Q: What does PET-OMat-S (machine-learned potential) give for a neutral H interstitial in FeNi7 (I4/mmm) (32-atom cell, Ni-rich)?
A: The ΔEf is 0.1 eV.

Task: estimate the r²SCAN result for MgZn3S2TeSe (Pm).
Answer: theoretical bandgap energy 1.7 eV

Q: What does GGA-PBEsol give for Ti3Nb2Al2(0001) surface (R-3m) (20.0-Å-thick slab)?
A: The DOS within ~0.2 eV of EF is 1.202 states/eV per atom.

Task: estimate the GGA-PBEsol result for a neutral S monovacancy (site 3 of 4) in Mg2Zn3S4Se (Cm) (cell size N_atoms = 30) (remark: doubtful: it relaxed to a cell whose proportions differ from the given one's by over 8%).
Answer: theoretical largest eigenvalue gap in the neighborhood of the Fermi level 2.262 eV and theoretical gap between the highest occupied and lowest unoccupied levels 2.262 eV

Q: What does GGA-PBEsol give for a (110) film of V2MoMn (about 8 Å thick)?
A: The DOS within ~0.2 eV of EF is 1.070 states/eV per atom.

Q: What does HISS give for the (110) surface of MgRuCoSi (F-43m) (6.2 Å film) (remark: doubtful: it includes the strain energy of another functional's geometry)?
A: The γ_surf is 2.1 J/m^2.

Task: estimate the SCAN+rVV10 result for a Te substitutional on Cu in delafossite copper gallium oxide (x_Te = 25%).
Answer: theoretical largest eigenvalue gap in the neighborhood of the Fermi level 0.712 eV and theoretical gap between the highest occupied and lowest unoccupied levels 0.000 eV
When undoped CuGaO2 (R-3m) is measured, the band gap is 2.55 eV (powder, optical absorption).

Q: What does r²SCAN give for a neutral Zr-on-Ni antisite defect (site 1 of 2) in Ni2ZrSnO6 (R3) (cell size N_atoms = 40) (remark: not the ground state)?
A: The net spin magnetisation per cell is 12 μB and the maximum site-projected spin moment is 1.581 μB.